Computed values

| formula | symmetry | system | experimental value | functional | remark | result |
|---|---|---|---|---|---|---|
| Ag2LaSrSi2 | P-3m1 | at the lattice parameters of SrLaAg2Ge2 | - | HSE | - | density of states within about 0.2 eV of the Fermi level 0.513 states/eV per atom |
| AlBN2 | P-4m2 | - | - | GGA-PBEsol | - | calculated band gap 2.4 eV |
| Mg2CdPd3Zn2 | Immm | - | - | HISS | - | calculated band gap 0.0 eV |
| Zn4HgS5 | I-4 | biaxially strained by +0.8% in the (001) plane | - | Stillinger-Weber (force field) | - | energy relative to the unstrained cell 0.728 meV/atom; mean in-plane stress, positive in tension 0.695 GPa |
| CsKNa2Te2 | P4mm | +1.2% biaxial strain in the (110) plane | - | r²SCAN | - | lowest optical phonon at the zone centre (negative if imaginary) 48.85 cm⁻¹ |
| AlCr2B | P63/mmc | - | - | r²SCAN | - | lowest optical phonon at the zone centre (negative if imaginary) 118.9 cm⁻¹ |
| HgK2GeSe4 | I-42m | - | - | AM05 | - | formation energy -0.8 eV/atom |
| Li2Pt3 | P-3m1 | - | - | MS0 | - | density of states within about 0.2 eV of the Fermi level 0.433 states/eV per atom |
| Ni4PdCo | F-43m | - | - | GGA-PBEsol | - | bulk modulus 211 GPa |
| Zn4SnSSe4 | R3m | - | - | MACE-MPA-0 (machine-learned potential) | without LO-TO splitting | highest zone-center phonon frequency 282 cm-1 |
| Ga2Ru3Ta | P4/mmm | - | - | HSE | - | formation energy -0.7 eV/atom |
| Hf2Pt2GeSn | R3m | - | - | LDA | doubtful: it includes the strain energy of another functional's geometry | formation energy -1.0 eV/atom |
| ZnMgO2 | P4/mmm | - | - | GGA-PBEsol | - | highest zone-centre vibration of the computed cell 540.8 cm⁻¹ |
| CuK4RbO2Te | P4/mmm | - | - | MACE-MPA-0 (machine-learned potential) | without LO-TO splitting | highest zone-center phonon frequency 614 cm-1 |
| Ba2BiTaO6 | C2/m | +2% uniaxial strain along [001] | Ba2BiTaO6 (R-3): band gap = 3.2 eV (film, 40 nm, optical absorption) | HSEsol | - | calculated band gap 3.3 eV |
| InGeCrF6 | P3 | -0.75% uniaxial strain along [11-20] | - | r2SCAN+rVV10 | - | net magnetic moment 0.3 μB/atom |
| Ga2In3Sb5 | R3m | - | - | GGA-PBEsol | - | lowest optical phonon at the zone centre (negative if imaginary) 25.93 cm⁻¹ |
| AlZn3Pd4 | I4/mmm | - | - | HSE | without LO-TO splitting | highest zone-center phonon frequency 269 cm-1 |
| Rb3KCl4F4 | Amm2 | - | - | HSE06+BSE | - | binding energy of the lowest direct exciton 3.238 eV; energy of the lowest bright exciton 3.871 eV |
| K2MgGeSeS3 | Cm | - | - | MS-B86bl | - | formation energy -1.0 eV/atom |
| Al2SeSH2 | P1 | - | - | r2SCAN+D3(BJ) | - | formation energy -0.6 eV/atom |
| Nb4CN3 | P-3m1 | - | - | HSE | - | density of states within about 0.2 eV of the Fermi level 0.202 states/eV per atom |
| LaAl3 | R-3m | - | - | LDA | - | density of states within about 0.4 eV of the Fermi level 0.534 states/eV per atom |
| BaAu2O2 | I41/amd | - | - | LDA | - | hole mass (harmonic mean over directions) 0.323 m_e |